| crystal | space group | system | functional | remark | result | observed |
|---|---|---|---|---|---|---|
| rhombohedral LaLuAsBi | No. 160 | constrained to the LaLuSbBi lattice | DFT (r2SCAN) | - | average nearest-neighbour interatomic distance 3.113 Å; ⟨dNN⟩ (As site, 6-fold coordination) 3.107 Å | - |
| tetragonal Rb2CdGeSe4 | No. 82 | - | r2SCAN0 | - | calculated smallest direct gap 3.394 eV | - |
| monoclinic C16H28N2O2Zn | No. 5 | - | DFT (LDA) | doubtful: the cell isn't fully relaxed | mean atomic volume 7.9 Å³/atom | volume 8.84 Å³/atom (110 K, diffraction) |
| rhombohedral YbBiO2 | No. 166 | - | DFT (PBEsol) | - | enthalpy of formation -2.06 eV/atom | - |
| monoclinic Cu4Cd2SnSiS2Se6 | No. 8 | uniaxially strained by +3% along [001] | DFT (r2SCAN) | - | mean atomic volume 22.8 Å³/atom | - |
| trigonal Sr2CdZnO2S2 | No. 156 | - | DFT (r2SCAN) | - | enthalpy of formation -1.99 eV/atom | - |
| rhombohedral Fe3C (triiron carbide) | No. 167 | - | DFT (r2SCAN) | - | mean atomic volume 10.2 Å³/atom | Fe3C (Pnma): volume 9.70 Å³/atom (300 K, diffraction) |
| trigonal RhCo5Ni4 | No. 156 | - | SevenNet-0 (machine-learned potential) | - | isotropic shear modulus μ (Hill approximation) 67.60 GPa; Young's modulus (Voigt–Reuss–Hill average) 183.3 GPa; c11 312.1 GPa; c12 194.7 GPa; c13 132.2 GPa; c33 367.5 GPa | - |
| monoclinic C4H6S2 | No. 14 | - | LMBJ | - | calculated smallest direct gap 2.784 eV | - |
| manganese aluminium boride MAB phase | - | uniaxially strained by -1% along [001] | DFT (PBEsol) | - | cell parameter a 2.874 Å; cell length b 11.02 Å; c-axis lattice parameter 2.770 Å; theoretical density 6.000 g cm⁻³; average nearest-neighbour interatomic distance 1.991 Å; shortest Mn nearest-neighbour distance 2.105 Å | Mn2AlB2 (Cmmm): a = 2.92, b = 11.061, c = 2.896 Å (powder XRD, on the paper's own axes) |
| InAlB2N4 | P3m1 | - | DFT (r2SCAN) | - | harmonic average of the effective mass of holes over crystal directions 0.691 m0; optical transition energy (median) 8.521 eV | - |
| Sc2VAsO8 | Amm2 | +2.25% biaxial strain in the (001) plane | RS-DDH | - | calculated smallest direct gap 5.688 eV; optical transition energy (median) 10.10 eV | - |